Relaxed structures from a DFT study of B on O's site in MgO (Fm-3m)

They can include metastable forms and reference structures, such as a clean host or a free molecule. Learned potentials proposed many of the starting structures, and made any amorphous part.

A periodic cell (BMg39O38, charge +4, atomic moments summing to 0.3 μB), relaxed in r2SCAN:
78
Lattice="-6.306 4.204 6.306 -6.306 -6.306 4.204 6.306 4.204 6.306" pbc="T T T"
O -2.051 -2.028 2.146
Mg -2.152 0.054 2.154
O 0.199 0.256 2.314
B 1.058 1.118 3.174
O 0.204 1.995 4.043
Mg -4.205 -4.185 4.143
O -4.208 -2.104 4.238
Mg -2.129 -2.117 4.226
Mg -4.214 0.045 4.223
O -2.128 0.03 4.241
O -4.203 2.145 4.218
Mg -2.175 2.127 4.208
Mg -0.191 -0.16 4.422
Mg 2.335 2.307 4.439
Mg -6.513 -3.958 6.119
Mg -4.213 -2.008 6.23
O -6.287 -2.027 6.331
Mg -6.303 0.064 6.322
Mg -4.195 2.12 6.28
O -2.064 2.138 6.29
O -2.152 -2.103 6.359
O -4.206 0.025 6.353
Mg -2.137 0.038 6.364
O -0.003 0.035 6.353
Mg 0.019 2.133 6.381
O -6.274 2.187 6.375
O 2.126 2.175 6.359
O -4.372 -4.314 6.526
Mg 2.113 4.272 6.476
Mg -3.984 4.063 8.232
O -8.391 -2.088 8.396
Mg -6.394 -2.005 8.394
Mg -1.935 -2.032 8.431
O -6.284 0.02 8.423
O -2.116 0.014 8.426
Mg -8.407 0.05 8.423
Mg -4.195 0.13 8.422
Mg 0.026 0.051 8.423
Mg -6.286 2.084 8.449
O -4.185 2.135 8.428
Mg -2.044 2.116 8.424
O 0.016 2.144 8.425
O -2.049 4.245 8.42
Mg 0.025 4.245 8.438
Mg 2.118 2.144 8.455
O 2.105 4.243 8.462
O -4.382 4.455 10.347
O -6.258 -2.103 10.447
O -10.487 -2.06 10.5
Mg -8.361 -2.072 10.481
O -2.074 -2.052 10.549
Mg 0.042 -2.046 10.477
Mg -6.304 0.016 10.53
O -4.208 0.008 10.498
Mg -2.141 0.039 10.489
O -0.004 0.048 10.495
O -6.304 2.107 10.536
Mg -4.208 2.084 10.523
O -2.125 2.177 10.518
Mg 0.002 2.186 10.476
Mg -2.015 4.262 10.522
O 0.02 4.257 10.542
Mg 0.048 6.346 10.537
O -2.047 6.379 10.544
O -8.429 0.016 10.556
Mg -8.324 0.024 12.639
O -6.282 0.029 12.624
O -2.137 0.05 12.62
Mg -4.215 0.054 12.639
O -4.209 2.185 12.583
Mg -2.158 2.2 12.605
O -2.127 4.276 12.6
Mg -6.276 2.098 12.659
Mg -4.21 4.264 12.695
Mg -2.032 6.365 12.692
O -6.256 2.148 14.725
Mg -4.184 2.143 14.712
O -4.18 4.253 14.725
